PET-OMAD-S (machine-learned potential) gives alpha-Hf (biaxially strained by +1.5% in the (10-10) plane, cell otherwise fixed) a lowest zone-center optical phonon frequency (negative if imaginary) of 74.09 1/cm.

DFT (PBEsol) gives CdHg2Zn2Te5 (Imm2, #44) ([100] axis strained uniaxially by +1.5%) a lowest zone-center optical phonon frequency (negative if imaginary) of 18.83 1/cm.

MACE-MPA-0+D3(BJ) (machine-learned potential) gives Cu2InGaO4 (P-3m1, #164) ([0001] axis strained uniaxially by +1.5%) a lowest zone-center optical phonon frequency (negative if imaginary) of 45.03 1/cm.

CHGNet 0.3.0 (machine-learned potential) predicts that TaW (Cmmm, #65) (-3.6% equibiaxial strain in (100)) has a lowest zone-center optical phonon frequency (negative if imaginary) of 54.75 1/cm.

DFT (r2SCAN) predicts that YLuAl2O6 (I-42m) (at 5 GPa) has a lowest zone-center optical phonon frequency (negative if imaginary) of -186.4 1/cm.

GFN1-xTB (tight binding) gives Al3PAs2 (P3m1) a lowest zone-center optical phonon frequency (negative if imaginary) of 37.59 1/cm.

DFT (PBE) predicts that RuSi2 (Fm-3m, #225) (lattice fixed to that of CoSi2) has a lowest zone-center optical phonon frequency (negative if imaginary) of 378.0 1/cm.

DFT (r2SCAN) gives Ga2Al2AsSb3 (R3m, #160) ([0001] axis strained uniaxially by -1.5%) a lowest zone-center optical phonon frequency (negative if imaginary) of 39.71 1/cm.

SevenNet-l3i5 (machine-learned potential) predicts that Sr2MnAlO6 (P4/mmm) has a lowest zone-center optical phonon frequency (negative if imaginary) of 109.0 1/cm.

DFT (r2SCAN) gives WMo2Si6 (C222, #21) ([100] axis strained uniaxially by +2%) a lowest zone-center optical phonon frequency (negative if imaginary) of 175.4 1/cm.

DFT (PBEsol) predicts that CaF2 (Fm-3m, #225) (-2.4% equibiaxial strain in (001)) has a lowest zone-center optical phonon frequency (negative if imaginary) of 272.0 1/cm and an orientationally averaged electronic relative permittivity ε_r,∞ of 2.340. In experiments on unstrained CaF2 (fluorite, Fm-3m), the electronic permittivity is 2.05 (300 K, FT-IR reflectivity and transmittance with Lorentz fit).

DFT (PBEsol) gives Li2CdPb (Fm-3m, #225) a lowest zone-center optical phonon frequency (negative if imaginary) of 73.57 1/cm.

DFT (PBEsol) predicts that VMn2Hf (Fm-3m, #225) has a lowest zone-center optical phonon frequency (negative if imaginary) of 226.6 1/cm.

MACE-MPA-0 (machine-learned potential) gives Ta6WSi7 (C2/m) a lowest zone-center optical phonon frequency (negative if imaginary) of -69.30 1/cm.

GFN1-xTB (tight binding) gives CuBr (Pa-3) (at 4 GPa) a lowest zone-center optical phonon frequency (negative if imaginary) of 39.61 1/cm.

DFT (PBE) gives CsCl-type TiRu ([110] axis strained uniaxially by -2.4%) a lowest zone-center optical phonon frequency (negative if imaginary) of 214.9 1/cm.